First-principles data

Crystal & Space group & System & Method & Remark & Result & experimental value \\
\hline
TaScN2O & Pmc2_1, No. 26 & - & DFT (r2SCAN) & - & mean atomic volume 12 Å3/atom & - \\
Na2MgSiSe4 & I-42m & - & N12 & - & electron band mass 0.20 m_0 & - \\
RuTa5 & C2/m, No. 12 & +3% uniaxial strain along [010], other dimensions held & DFT (PBEsol) & - & computed electronic band gap 0.0 eV & - \\
Be2KBO3F2 & R32, No. 155 & -2.25% biaxial strain in the (10-10) plane & DFT (r2SCAN) & without LO-TO splitting & highest-frequency Γ mode without LO–TO splitting 1340 cm^-1 & - \\
HfZr2As4 & I-42d & - & rev-vdW-DF2 & doubtful: it includes the strain energy of another functional's geometry & mixing energy relative to Hf3As4 and Zr3As4 in the I-43d structure -0.420 meV/atom & - \\
Nb2HfO4 & I4_1/amd, No. 141 & - & DFT (PBEsol) & - & K_0 257 GPa & - \\
D022-GaMn3 & - & -2% uniaxial strain along [001] & DFT (r2SCAN) & - & total magnetic moment per atom 0.5 μB/atom & unstrained GaMn3 (D0_22, I4/mmm): saturation moment per atom = 0.1 μB \\
NbTaCSe2 & C2/m, No. 12 & - & r²SCAN+D3(BJ)+SOC & - & electronic DOS in a window of about ±0.4 eV centered on the Fermi energy 0.220 states/eV per atom & - \\
Sc2SiO5 & Cmc2_1, No. 36 & - & DFT (PBEsol) & - & transverse sound velocity v_t of the polycrystalline aggregate 4.517 km/s; Debye temperature from elastic constants 665.7 K & - \\
Se & C2/m, No. 12 & at 2 GPa & r²SCAN+D3(BJ) & without LO-TO splitting & highest-frequency Γ mode without LO–TO splitting 394 cm^-1 & Se (trigonal selenium, P3121) at ambient pressure: highest zone-centre phonon = 237 cm⁻¹ (single crystal, A1, Raman) \\
Ga4PAs2Sb & Amm2, No. 38 & - & rev-vdW-DF2 & - & formation energy -0.2 eV atom⁻¹ & - \\
NaO3 & P2_1, No. 4 & at 5 GPa & DFT (r2SCAN) & doubtful: two programs disagree under PBEsol & lattice parameter c 6.166 angstrom & - \\
Ga5AlAs4Sb2 & Pmm2 & - & DFT (r2SCAN) & - & mean atomic volume 25 Å3/atom & - \\
Au4MnHf & P4/mmm, No. 123 & at 8 GPa & PBEsol+DMFT & - & computed electronic band gap 0.0 eV & - \\
Ga4Co3V & P4/mmm, No. 123 & - & DFT (PBEsol) & - & electronic DOS in a window of about ±0.2 eV centered on the Fermi energy 0.588 states/eV per atom; isotropic shear modulus μ (Hill approximation) 82.27 GPa; isotropic Young's modulus in the Voigt–Reuss–Hill (VRH) scheme 215.5 GPa; elastic stiffness constant C11 276.7 GPa; elastic stiffness constant C12 133.6 GPa; elastic stiffness constant C13 163.1 GPa & - \\
K4SSe & P4/mmm, No. 123 & - & DFT (PBEsol) & - & elastic stiffness constant C33 34.11 GPa; elastic stiffness constant C44 8.46 GPa; Voigt-Reuss-Hill Poisson ratio ν_VRH 0.290; polycrystalline longitudinal elastic wave velocity v_l 3.846 km/s; transverse sound velocity v_t of the polycrystalline aggregate 2.091 km/s; Debye temperature from elastic constants 213.5 K & - \\
PtNaCsH2 & R3m, No. 160 & - & SevenNet-l3i5 (machine-learned potential) & doubtful: it relaxed to a cell whose proportions differ from the given one's by over 8% & mean atomic volume 28 Å3/atom & - \\
SnCa8GeP2 & I4/mmm, No. 139 & at 1 GPa & DFT (PBEsol) & - & mean atomic volume 28 Å3/atom & - \\
Nb3CuO8 & C2/c, No. 15 & - & HISS & - & mean atomic volume 12 Å3/atom & Nb3CuO8 (P21/c): volume = 11.67 Å³/atom (diffraction) \\
CuKO & Cmcm, No. 63 & - & HSE03 & - & lowest zone-centre optic mode frequency (negative when imaginary) 15.17 cm^-1 & - \\
Zn3S2Te & I-4m2, No. 119 & - & DFT (r2SCAN) & - & average κ_L at room temperature 12.38 W/m-K; κ_lat ⊥ c at room temperature 14.18 W/m-K; direction-averaged lattice contribution to the thermal conductivity at room temperature with every element isotopically pure 13.03 W/m-K & - \\
Zr2BTe & P6_3/mmc, No. 194 & - & DFT (PBEsol) & - & lowest zone-centre optic mode frequency (negative when imaginary) 91.86 cm^-1; ab-plane electron-phonon resistivity at room temperature 35.76 μΩ-cm; e-ph resistivity at room temperature (I ∥ c) 33.76 μΩ-cm; total EPC strength λ 0.573; electron mean free path λ (300 K) 4.697 nm & - \\
InAu2PdSb & P3m1, No. 156 & on the lattice of PdNi2InSb & hybrid DFT (HSE06) & - & computed electronic band gap 0.0 eV & - \\
AgPtCa6 & Amm2, No. 38 & +0.75% uniaxial strain along [010] & hybrid DFT (HSE06) & - & mean atomic volume 33 Å3/atom & - \\